{"formula": "ZrGeSi4N8", "sg": "#216", "xc": "PET-OMAD-S (machine-learned potential)", "average volume per atom [Å³ per atom]": 9}
{"formula": "InGaO3", "sg": "#148", "case": "(0001)-oriented surface, t_film = 18.8 Å", "xc": "GGA-PBEsol", "nearest-neighbor distance averaged over all atoms [Å]": 1.988, "distance between the top and bottom atomic planes of the slab [Å]": 16.73, "shortest interatomic distance [Å]": 1.918}
{"formula": "ordered PtGe0.25Si0.75", "sg": "#26", "case": "V(Si)× center (site 2 of 3), 32-site supercell", "xc": "LAK", "DOS within ~0.4 eV of EF [states/eV per atom]": 0.218}
{"formula": "In6PAs5", "sg": "#156", "case": "V(In)× center (site 1 of 6), 36-atom supercell, elemental reference states", "xc": "r2SCAN+D3(BJ)-ATM", "remark": "doubtful: it includes the strain energy of another functional's geometry", "formation enthalpy [eV]": 4.0}
{"formula": "W2MoCrN4", "sg": "#8", "case": "C(N) center (next to 3 Cr and 3 W), 1 out of 12", "xc": "optB88-vdW", "remark": "doubtful", "total magnetization of the cell [Bohr magnetons]": 2.745}
{"formula": "SnCSi22", "sg": "#1", "xc": "mBJ", "effective mass of electrons [m₀]": 0.31}
{"formula": "anhydrite-type NaO4Cl", "xc": "SevenNet-0 (machine-learned potential)", "average volume per atom [Å³ per atom]": 14, "lab value": "volume 13.58 Å³/atom (diffraction)"}
{"formula": "MgZn2O3", "sg": "#156", "case": "F(O) center (next to 3 Mg and 1 Zn), 1 out of 12", "xc": "GGA-PBEsol", "substitution energy [eV]": 0.3}
{"formula": "ordered ZnS0.5Se0.5", "sg": "#160", "case": "(11-20)-oriented surface, t_film = 4.0 Å", "xc": "GGA-PBE", "IP [eV]": 6.0}
{"formula": "ordered Si0.5Ge0.4Sn0.1", "sg": "#44", "case": "Ga(Si) center (site 3 of 5), 10% Ga doping", "xc": "GGA-PBE", "unit-cell parameter a [Å]": 4.013, "lattice parameter b [Å]": 4.022, "c-axis lattice parameter [Å]": 28.88, "average distance from the dopant site to its 4 nearest neighbors [Å]": 2.441, "ΔV_atom/V_atom [%]": 0.921}
{"formula": "tetragonal PdF2", "xc": "SevenNet-l3i5 (machine-learned potential)", "average volume per atom [Å³ per atom]": 14, "lab value": "volume 13.64 Å³/atom (diffraction)"}
{"formula": "RbMoRuAs2", "sg": "#119", "case": "(100)-oriented surface, t_film = 7.8 Å", "xc": "GGA-PBE", "vacuum work function [eV]": 3.8}
{"formula": "ScGaAlInO6", "sg": "R3", "xc": "SevenNet-l3i5 (machine-learned potential)", "C44 [GPa]": 71.02, "highest zone-center phonon frequency of the computed cell [cm-1]": 641.6, "ΔE_mix vs. R3 ScGaAl2O6 and R3 ScGaIn2O6 [meV atom⁻¹]": 15.26, "VRH Poisson's ratio": 0.300, "longitudinal wave velocity of the polycrystalline aggregate [km/s]": 7.070, "S-wave velocity of the polycrystalline material [km/s]": 3.778}
{"formula": "Fe2Ni3", "case": "(100) film, about 7 Å thick ({211} on the underlying cubic axes), with Co for the outermost Ni", "xc": "GGA-PBE", "net magnetization [μB/atom]": 1.7}
{"formula": "phenacite-type Ge3N4", "case": "(0001)-oriented surface, t_film = 4.7 Å", "xc": "PBE+D3(BJ)", "γ_surf [J m-2]": 2.2}
{"formula": "CrMoCN", "sg": "#187", "xc": "r²SCAN", "DOS within ~0.2 eV of EF [states/eV per atom]": 0.372, "shear modulus (VRH average) [GPa]": 252.0, "VRH-averaged elastic modulus E [GPa]": 613.2, "C11 [GPa]": 636.5, "C12 [GPa]": 177.6, "C13 [GPa]": 200.2}
{"formula": "GeBiSbTe4", "sg": "C2/m", "case": "sheet, 1 layer", "xc": "HSE", "electron affinity [eV]": 4.1}
{"formula": "ordered HgSe0.4Te0.6", "sg": "#5", "case": "(100)-oriented surface, t_film = 5.1 Å", "xc": "GGA-PBE", "remark": "doubtful: the cells may differ in a second way, such as a distortion that only some of them made, so their differences needn't come from the stated change", "calculated Eg [eV]": 1.5}
{"formula": "BN", "sg": "#187", "case": "C(N) center (site 1 of 2), 1 out of 18", "xc": "HSE06@PBE", "remark": "doubtful", "total magnetization of the cell [Bohr magnetons]": 1}
{"formula": "GaAl", "sg": "R-3m", "case": "Sn substituting for Al, 1 in 16", "xc": "LDA", "remark": "doubtful: it includes the strain energy of another functional's geometry", "substitution energy [eV]": 0.6}
{"formula": "IrNiSi2", "sg": "#26", "case": "(010)-oriented surface, t_film = 17.9 Å", "xc": "GGA-PBE", "DOS within ~0.2 eV of EF [states/eV per atom]": 0.332}
{"formula": "eta-AuSn4", "sg": "Ccce", "case": "(001) surface, 13.0 Å film", "xc": "r²SCAN", "remark": "doubtful", "DOS within ~0.2 eV of EF [states/eV per atom]": 0.407}
{"formula": "MgSiO3", "sg": "C2/m", "case": "(100) surface, 6.3 Å film", "xc": "GGA-PBE", "nearest-neighbor distance averaged over all atoms [Å]": 1.725, "distance between the top and bottom atomic planes of the slab [Å]": 5.849, "shortest interatomic distance [Å]": 1.635}
{"formula": "LaYTe6", "sg": "Amm2", "case": "sheet, 2 layers", "xc": "LDA", "vacuum work function [eV]": 5.1}